Calculated properties

## trigonal InGaAlP3 (No. 156)
GW (G0W0@PBE) results
calculated Eg (direct): 1.637 eV

## rhombohedral BaTiO3 (R3m), +3% uniaxial strain along [0001]
TPSS results
calculated Eg (direct): 2.941 eV
experiment: unstrained BaTiO3 (P4mm): smallest direct gap 3.05 eV (298 K, optical absorption)

## orthorhombic GaB3N3P (No. 25)
HSE06@PBE results
calculated Eg (direct): 2.487 eV

## monoclinic ordered InGa0.5Al0.5O3 (No. 8)
DFT-PBEsol results
calculated Eg (direct): 1.508 eV

## GaSe (gallium(II) selenide), atomically thin sheet, on the lattice of GaS
DFT-PBEsol results
calculated Eg (direct): 2.671 eV

## Al4B4N7P (Pmm2)
r²SCAN+rVV10 results
calculated Eg (direct): 1.945 eV

## monoclinic Ga2Se3 (digallium triselenide) (No. 9), on the lattice of Ga2S3
HSE06@PBE results
calculated Eg (direct): 1.913 eV
experiment: unstrained Ga2Se3 (α, sphalerite, F-43m): smallest direct gap 2.1 eV

## trigonal GaAl2N3 (No. 156), +2% biaxial strain in the (11-20) plane, other dimensions held
HSE06@PBE results
calculated Eg (direct): 3.906 eV
experiment: GaAl2N3 (alloy, P63mc): band gap 4.87 eV (film, optical transmittance and reflectance)

## monoclinic ordered Sn0.5Ge0.5Sb2Te4 (No. 10), +1.5% uniaxial strain along [100], other dimensions held
HSE06@PBE results
calculated Eg (direct): 0.348 eV

## InS (indium monosulfide), atomically thin sheet, +6% biaxial strain in its plane
HSE06@PBE results
calculated Eg (direct): 1.755 eV

## orthorhombic Cd2SnZnO4 (No. 38), at 4 GPa
DFT-PBEsol results
remark: doubtful: the gap is so narrow that the bands may be crossed or inverted
calculated Eg (direct): 1.571 eV

## zinc-blende Si0.5Ge0.5, +1.2% biaxial strain in the (110) plane
DFT-PBE results
calculated Eg (direct): 0.992 eV

## In2AlN3 (P-3m1), +2.4% uniaxial strain along [11-20], other dimensions held
DFT-PBE results
calculated Eg (direct): 0.746 eV

## In2PBr, atomically thin sheet
PBE+D3(BJ) results
calculated Eg (direct): 0.894 eV

## aktashite (Cu6Hg3As4S12), +3% uniaxial strain along [0001]
r²SCAN0 results
calculated Eg (direct): 2.087 eV

## rhombohedral ordered LiTa0.5Nb0.5O3 (No. 146), +3% biaxial strain in the (0001) plane, other dimensions held
HSE06@PBE results
calculated Eg (direct): 5.942 eV

## orthorhombic SnO2 (stannic oxide) (No. 74)
HSE06@PBE results
calculated Eg (direct): 3.517 eV
experiment: SnO2 (rutile, P42/mnm): band gap 3.8 eV (powder, UV-vis-NIR diffuse reflectance)

## monoclinic GaAlO3 (No. 8), +1.6% biaxial strain in the (001) plane, other dimensions held
HSE06@PBE results
calculated Eg (direct): 4.567 eV
experiment: GaAlO3 (alloy, R-3c): band gap 6.45 eV (film, XPS energy-loss onset)

## monoclinic HfPtS4 (No. 10)
DFT-PBEsol results
calculated Eg (direct): 0.844 eV

## rhombohedral NaInO2 (sodium indate) (No. 166)
PBE+D3(BJ) results
calculated Eg (direct): 0.946 eV
experiment: NaInO2 (rhombohedral delafossite, R-3m): band gap 3.9 eV (powder, diffuse reflectance spectroscopy)

## orthorhombic Cd2SeSO8 (No. 38), on the lattice of Cu2SeSO8
hybrid DFT (HSE06) results
calculated Eg (direct): 5.043 eV

## monoclinic InB2N2Sb (No. 8)
DFT-PBE results
calculated Eg (direct): 0.376 eV

## hexagonal ordered W0.5Mo0.5Se2 (No. 187)
HSE06@PBE results
calculated Eg (direct): 1.966 eV
experiment: W0.5Mo0.5Se2 (alloy, P63/mmc): smallest direct gap 1.6 eV (80 K, reflectance)

## orthorhombic ordered In0.5Al0.5As0.5Sb0.5 (No. 25)
r²SCAN+D3(BJ) results
calculated Eg (direct): 0.420 eV

## orthorhombic Ta2O5 (tantala) (No. 25)
AM05 results
calculated Eg (direct): 2.644 eV
experiment: Ta2O5 (Amm2): band gap 4.0 eV (powder, diffuse reflectance)

## Al2AsP (R3m)
RPBE results
calculated Eg (direct): 2.358 eV

## manganese aluminum oxide spinel
mBJ results
calculated Eg (direct): 4.016 eV

## tetragonal yttrium oxychloride, +4.5% biaxial strain in the (110) plane
DFT-PBE results
calculated Eg (direct): 4.645 eV

## Pb2MgSSe2 (Immm), +3% biaxial strain in the (010) plane
DFT (r2SCAN) results
calculated Eg (direct): 1.345 eV

## tetragonal ZrSi2N4 (No. 122)
LAK results
calculated Eg (direct): 3.798 eV

## trigonal LuAgZnP2 (No. 156)
SCAN results
calculated Eg (direct): 1.114 eV

## rhombohedral NaNbO3 (sodium niobium oxide) (No. 161), +2.4% biaxial strain in the (0001) plane, other dimensions held
PW91 results
calculated Eg (direct): 2.681 eV
experiment: unstrained NaNbO3 (Pbcm): smallest direct gap 4.45 eV (295 K, spectroscopic ellipsometry)